Calculations on ZrHf2NbN4 (space group Cmmm) (+1.2% uniaxial strain along [010]) with DFT (PBE) yield a volume of 11.6 A^3/atom.
Calculations on Pt7Cu (space group Fm-3m) with GFN1-xTB (tight binding) yield a volume of 16.8 A^3/atom. In the lab, it shows a volume of 14.77 Å³/atom (diffraction).